DFT results

Ag4Al (Immm, no. 71) (at 10 GPa) was studied in WC, where its density of states within about 0.2 eV of the Fermi level equals 0.231 states/eV per atom.

Within PBEsol, indium niobate (C2/m, no. 12) is found to have a formation energy of -2.30 eV/atom.

Within r2SCAN, CuAuSn8 (C222) is found to have a density of 8.126 g/cm³, a mean distance to the nearest neighbour of 2.795 Å, a lattice constant a of 6.409 Å, a lattice constant b of 11.99 Å, a lattice constant c of 6.435 Å and a mean distance from the Au site to its 8 nearest neighbours of 2.892 Å.

Within HSE06, ordered MnS0.8Se0.2 (Cm, no. 8) (remark: not the ground state) is found to have a formation energy of -1.12 eV/atom.

Within GFN1-xTB (tight binding), Ga6NP2As3 (P3m1) is found to have a lowest optical phonon at the zone centre (negative if imaginary) of 35.38 cm⁻¹.

Within PBEsol, Ba4N2HCl (R-3m) (on the lattice of Sr4N2HCl) is found to have a lowest optical phonon at the zone centre (negative if imaginary) of 15.72 cm⁻¹.

Within GW (G0W0@r2SCAN), ordered Mg0.2Cd0.8Se0.4Te0.6 (R3m, no. 160) (at 4 GPa) is found to have a calculated smallest direct gap of 1.489 eV.

V2Co3Al (P4/mmm) was studied in PBEsol, where its bulk modulus equals 206 GPa.

B2NP (P-4m2, no. 115) (-1.2% biaxial strain in the (110) plane) was studied in PBEsol, where its volume equals 8.4 Å³/atom.

Within r2SCAN+rVV10, CoSnSi (F-43m, no. 216) (on the lattice of CoAlSi) is found to have a density of states within about 0.2 eV of the Fermi level of 0.319 states/eV per atom, a mean Fermi velocity of 8.293 10⁵ m/s, a largest spin moment on one atom of 0.000 μB, a Drude plasma energy (mean over directions) of 6.640 eV and a resistivity times mean free path, ρλ (mean over directions) of 9.550 10⁻¹⁶ Ω m².

Within r2SCAN, CuNiGaAl (P4mm) is found to have a formation energy of -0.33 eV/atom.

TiCu2Pd (P4/mmm, no. 123) was studied in PBEsol, where its volume equals 13.4 Å³/atom.

orthorhombic LaGaO3 (Pnma) was studied in PBEsol, where its highest zone-centre vibration of the computed cell equals 681.5 cm⁻¹.

Within r2SCAN, Nb3CN2 (Ima2, no. 46) is found to have a volume of 11.7 Å³/atom.

Within r2SCAN, As2SiO5 (Cmc21) is found to have a lowest optical phonon at the zone centre (negative if imaginary) of 57.88 cm⁻¹, a mean electronic relative permittivity of 3.240 and a long-wavelength refractive index (mean over directions) of 1.800.

C40 chromium disilicide (-2% biaxial strain in the (0001) plane) was studied in BLYP, where its volume equals 12.1 Å³/atom. Experiment gives unstrained CrSi2 (P6422) a volume of 12.02 Å³/atom (diffraction).